First-principles data

* C5H4N2Se2 in P21/m, -1% biaxial strain in the (010) plane: r2SCAN+D3(BJ) calculated band gap 0.00 eV
* orthorhombic ordered HgSe₀.₁₂₅Te₀.₈₇₅ in No. 25, -1.2% (001) biaxial strain: PET-OMAD-S (machine-learned potential) energy relative to the unstrained cell 0.850 meV/atom, mean in-plane stress, positive in tension -0.348 GPa
* rhombohedral LN in No. 161: PBEsol lattice constant a 5.133 Å, lattice constant c 13.81 Å, density 4.673 g/cm³, mean distance to the nearest neighbour 1.917 Å; vs lab value: a = 5.148, c = 13.848 Å (powder XRD), density = 4.7 g/cm³ (single crystal, Li-deficient)
* monoclinic Pb₂H₂Cl₄ in No. 14: DD-r2SCANH calculated band gap 2.03 eV
* monoclinic C₁₄H₂₄Si₂ in No. 12, pressurized to 1 GPa: rVV10 calculated smallest direct gap 4.386 eV
* rhombohedral ordered Cd₀.₂₅Zn₀.₇₅Se₀.₅Te₀.₅ in No. 160: r2SCAN density 6.737 g/cm³, mean distance to the nearest neighbour 2.758 Å, lattice constant a 3.941 Å, lattice constant c 39.68 Å, mean distance from the Zn site to its 6 nearest neighbours 2.780 Å
* monoclinic C₁₆H₈F₂N₂O₂ in No. 14: rVV10 energy of formation -0.31 eV/atom
* cubic PbNiTi in No. 216, at the lattice parameters of TiPtPb: LDA (VWN) net moment 0.00 μB/atom
* Li3AgI4 in Amm2: PBEsol bulk modulus 19 GPa
* L10 CuAu: HSEsol density of states within about 0.2 eV of the Fermi level 0.239 states/eV per atom
* tetragonal ZnCu₆Ni in No. 123: HSE06 density of states within about 0.2 eV of the Fermi level 0.257 states/eV per atom
* orthorhombic GdBaGe₂ in No. 63: PET-OMat-S (machine-learned potential) bulk modulus 40 GPa
* hexagonal ordered Si₀.₅Sn₀.₅ in No. 186, +2% (0001) biaxial strain: PBEsol volume 27.7 Å³/atom
* rhombohedral C₄F₆ in No. 166, pressurized to 3 GPa: HSE06+D3 calculated smallest direct gap 7.582 eV
* monoclinic ordered Mg₀.₅Hg₀.₂₅Zn₀.₂₅Se₀.₇₅S₀.₂₅ in No. 8, pressurized to 4.5 GPa: GLLB-SC hole mass (harmonic mean over directions) 0.428 m_e
* orthorhombic Zr₂LaNaO₆ in No. 31: HSE06 calculated smallest direct gap 5.400 eV, energy relative to the R3 structure -15.20 meV/atom
* monoclinic AlZn₂CuTe₄ in No. 5: optB86b-vdW (remark: doubtful: it includes the strain energy of another functional's geometry) energy relative to the I-42m order 0.709 meV/atom
* monoclinic VZrHfTe₆ in No. 8, AFM, alternating (110) planes: r2SCAN+D3(BJ) (remark: doubtful) energy relative to the ferromagnetic start 23.27 meV per V atom
* triclinic MnC₁₈N₅H₁₆O₄ in No. 2, ε_[001] = +1.5%, uniaxial: HSE06 largest spin moment on one atom 3.433 μB
* MgZn2Se3 in P-3m1: vdW-DF-cx density of states within about 0.4 eV of the Fermi level 0.251 states/eV per atom
* Mo2MnS2Se4 in P3m1: rVV10 (remark: not the ground state) volume 20.3 Å³/atom
* AgYS2 in R3m: SCAN hole mass (harmonic mean over directions) 0.604 m_e, median energy of the optical transitions 5.801 eV
* MnFe4Co2Pd in P4/mmm: MACE-MPA-0 (machine-learned potential) volume 12.3 Å³/atom
* CaEuFe4Si4 in Cmmm, -1% biaxial strain in the (010) plane: HSE06 calculated band gap 0.00 eV
* tetragonal SnIn₂Au₅ in No. 139: MS-B86bl (remark: doubtful) density of states within about 0.2 eV of the Fermi level 0.305 states/eV per atom
* Pd4Al3Ga3 in P2/c: r2SCAN lattice constant a 5.187 Å, lattice constant b 8.448 Å, lattice constant c 7.307 Å, density 7.423 g/cm³, mean distance to the nearest neighbour 2.529 Å, β of the conventional cell 90.01 °
* D019 InTi₃, ε_biax = +1% in the (0001) plane, all other strains zero: r2SCAN mean distance to the nearest neighbour 2.938 Å, shortest distance from Ti to its first shell of neighbours 2.934 Å, longest distance from Ti to its first shell of neighbours 3.006 Å
* monoclinic ordered Cs₂PdTe₁.₅Se₀.₅ in No. 12, ordered Cm structure with 0% unlike-atom pairs: optB88-vdW (remark: doubtful: it includes the strain energy of another functional's geometry) energy relative to the Pm order 1.990 meV/atom
* rhombohedral ordered Cd₀.₅Hg₀.₂₅Zn₀.₂₅S in No. 160: MACE-MPA-0 (machine-learned potential) bulk modulus 53 GPa
* monoclinic C₁₀H₈As₃O₆Ta in No. 5: r2SCAN+D3(BJ) volume 13.4 Å³/atom
* tetragonal ordered Mg₃Ga₀.₅Al₀.₅ in No. 123: LDA density of states within about 0.2 eV of the Fermi level 0.385 states/eV per atom
* tetragonal GaNi₃ in No. 139: r2SCAN energy of formation -0.26 eV/atom